Computed values

HSE06 gives Br$_{2}$Cl$_{4}$Cs$_{2}$Si (I4/mmm, tetragonal) a calculated minimum direct band gap of 4.040 eV. r2SCAN predicts that GaAl2P3 (P3m1) (-3.6% biaxial strain in the (0001) plane) has a calculated minimum direct band gap of 2.844 eV. HSE06 gives AgCl$_{5}$FSnTl (P1, triclinic) a calculated minimum direct band gap of 3.797 eV. HSEsol gives Ge$_{5}$SSe$_{3}$Te (R3m, rhombohedral) ((0001) biaxial strain, ε$_{∥}$ = +1%, ε$_{⊥}$ = 0) a calculated minimum direct band gap of 0.695 eV. HSE06 predicts that Mo$_{3}$Te$_{8}$W (Imm2, orthorhombic) has a calculated minimum direct band gap of 1.333 eV. HSE06 gives AlGa$_{2}$P$_{3}$ (P3m1, trigonal) a calculated minimum direct band gap of 2.353 eV. HLE17 predicts that AgScTe$_{2}$ (P$\bar{3}$m1, trigonal) has a calculated minimum direct band gap of 1.114 eV. HSE06 gives BeLi$_{2}$S$_{4}$Sn (I$\bar{4}$, tetragonal) a calculated minimum direct band gap of 3.655 eV. HSE06 gives CdTe$_{3}$Zn$_{2}$ (Cc, monoclinic) (biaxially strained by +0.75% in the (001) plane) a calculated minimum direct band gap of 1.859 eV. TASK predicts that CaMg2CdO4 (Cmmm) (+3% biaxial strain in the (001) plane) has a calculated minimum direct band gap of 4.486 eV. evGW@r2SCAN gives Al$_{2}$GaSb$_{3}$ (I$\bar{4}$m2, tetragonal) (P = 1.5 GPa) (remark: doubtful: the pseudopotential, basis or grid may have caused an error) a calculated minimum direct band gap of 1.566 eV. HSE06 predicts that rhombohedral GaLaO$_{3}$ has a calculated minimum direct band gap of 5.632 eV. Experimentally, GaLaO3 (orthorhombic perovskite, Pnma) has a band gap of 4.4 eV. HISS gives cubic AlAs (biaxially strained by +0.75% in the (110) plane) a calculated minimum direct band gap of 3.192 eV. In the lab, unstrained AlAs (zincblende, F-43m) shows a smallest direct gap of 2.95 eV (300 K). PBEsol gives CsCdCuSe2 (Cmme) a calculated minimum direct band gap of 1.898 eV. PBEsol+U gives La2InGaO6 (R-3) a calculated minimum direct band gap of 3.407 eV. r2SCAN predicts that LiCuSc2Se4 (I-42m) (+5.4% shear strain between [100] and [001]) has a calculated minimum direct band gap of 1.754 eV. GW (G0W0 from r2SCAN) predicts that HgTe$_{2}$Zn (P$\bar{4}$m2, tetragonal) (biaxially strained by +1.5% in the (001) plane) has a calculated minimum direct band gap of 0.800 eV. evGW@r2SCAN gives cubic BaF$_{2}$ (Fm$\bar{3}$m, cubic) (biaxially strained by +1.6% in the (110) plane) a calculated minimum direct band gap of 11.02 eV. When unstrained BaF2 (Fm-3m) is measured, the smallest direct gap is 11.0 eV (far-UV reflectance). r2SCAN+rVV10 gives LaYMo2N6 (Amm2) a calculated minimum direct band gap of 1.369 eV. DD-RSH-CAM predicts that Ca$_{2}$O$_{4}$Si (Pbam, orthorhombic) has a calculated minimum direct band gap of 7.035 eV. HSEsol predicts that Cd$_{4}$Mg$_{2}$S$_{3}$Se$_{3}$ (P2/m, monoclinic) has a calculated minimum direct band gap of 1.324 eV. HSE06 gives C$_{4}$GeSi$_{4}$Sn (I$\bar{4}$, tetragonal) a calculated minimum direct band gap of 1.875 eV. HSE06 predicts that MgO$_{5}$Zn$_{4}$ (I4/mmm, tetragonal) has a calculated minimum direct band gap of 4.144 eV. As measured, Zn0.8Mg0.2O (alloy, Fm-3m) has a smallest direct gap of 4.73 eV (film, abstract says band gap). HSE06 gives HfMg$_{3}$O$_{8}$Zn$_{3}$ (C2/m, monoclinic) a calculated minimum direct band gap of 3.799 eV.